Simulation summary

HgZnSTe (R3m, rhombohedral), under 2 GPa
functional: PBE+D3(BJ)
average volume per atom: 26.0 Å^3/atom

rock salt HgTe, initial structure: rock salt
functional: rSCAN
average volume per atom: 28.4 Å^3/atom
observed: HgTe (F-43m): volume 33.85 Å³/atom (diffraction)

Ca3PBi (P-6m2, hexagonal)
functional: AM05
average volume per atom: 35.9 Å^3/atom

NbC (F-43m), +0.75% uniaxial strain along [111]
functional: PBE
average volume per atom: 14.1 Å^3/atom
observed: unstrained NbC (Fm-3m): volume 11.16 Å³/atom (diffraction)

Cd2MgS3 (I-4m2, tetragonal)
functional: PBE
average volume per atom: 24.9 Å^3/atom

Na2NbSbO6 (R-3, rhombohedral), R-3 ordered phase, 0% dissimilar pairs
functional: PBE
average volume per atom: 13.4 Å^3/atom

WMoGeSi3 (P4mm)
functional: LDA
average volume per atom: 13.6 Å^3/atom

ZrHf3Si8 (Amm2)
functional: r²SCAN
average volume per atom: 16.3 Å^3/atom

wurtzite CdSe (P63mc)
functional: PBEsol
average volume per atom: 28.2 Å^3/atom
observed: volume 28.05 Å³/atom (diffraction)

GeSnO4 (I41md, tetragonal)
functional: PBE
average volume per atom: 11.2 Å^3/atom

MgSnGe2Sb4 (Cm), +3% uniaxial strain along [010]
functional: LDA
average volume per atom: 25.5 Å^3/atom

Li2CuAl3O6 (C2/m, monoclinic)
functional: PBE
average volume per atom: 9.3 Å^3/atom

Si5Ge3 (P-43m)
functional: GFN1-xTB (tight binding)
average volume per atom: 22.8 Å^3/atom

Li12Au4SO11 (Amm2, orthorhombic)
functional: PBEsol
average volume per atom: 11.1 Å^3/atom

Ti3Mo2Cu5 (P3m1, trigonal)
functional: r²SCAN
average volume per atom: 14.2 Å^3/atom

MnIr3 (Cmcm), +1% biaxial strain in the (001) plane
functional: PBEsol
average volume per atom: 13.6 Å^3/atom

Ti8Si7Ge (P2/m, monoclinic), +1.2% [100] uniaxial strain
functional: PBE
average volume per atom: 14.9 Å^3/atom

Eu2Au2Pb (P4/mbm)
functional: PBE+U
average volume per atom: 28.3 Å^3/atom

NbN (I41md, tetragonal), -0.75% biaxial strain parallel to (001)
functional: PET-OMAD-S (machine-learned potential)
average volume per atom: 10.6 Å^3/atom
observed: unstrained NbN (Fm-3m): volume 10.57 Å³/atom (diffraction)

K2TaNbSe6 (Pmm2, orthorhombic)
functional: PBE
average volume per atom: 29.3 Å^3/atom

Cu2InGaO4 (P2/m, monoclinic), -2% [100] uniaxial strain
functional: LDA
average volume per atom: 11.8 Å^3/atom

NiPS3 (C2/m, monoclinic)
functional: PBE+D3(BJ)
remark: not the ground state
average volume per atom: 17.7 Å^3/atom

Al2Cu (P4/mmm, tetragonal)
functional: PBE
average volume per atom: 16.4 Å^3/atom
observed: Al2Cu (I4/mcm): volume 14.96 Å³/atom (diffraction)

GeTeO4 (Cmmm, orthorhombic)
functional: PBEsol
average volume per atom: 11.9 Å^3/atom